{"formula": "orthorhombic B₄N₃As", "sg": "Pmm2, no. 25", "xc": "hybrid DFT (HSE06)", "calculated smallest direct gap [eV]": 1.362}
{"formula": "trigonal InGaAlN₃", "sg": "P3m1, no. 156", "case": "+2.25% biaxial strain in the (0001) plane", "xc": "GW (G0W0 from PBE)", "calculated smallest direct gap [eV]": 1.406}
{"formula": "InGaAl2As2Sb2", "sg": "Pm", "xc": "DFT-PBE", "volume [Å³ per atom]": 28.2}
{"formula": "YBCO (YBa2Cu3O7)", "xc": "DFT (r2SCAN)", "lattice constant a [Å]": 3.811, "lattice constant b [Å]": 3.873, "lattice constant c [Å]": 11.64, "density [g/cm³]": 6.441, "mean distance to the nearest neighbour [Å]": 2.073, "shortest distance from Cu to its first shell of neighbours [Å]": 1.851, "experiment": "a = 3.82, b = 3.88, c = 11.662 Å (diffraction, on the paper's own axes), density = 6.3 g/cm³ (oxygen content 7-x)"}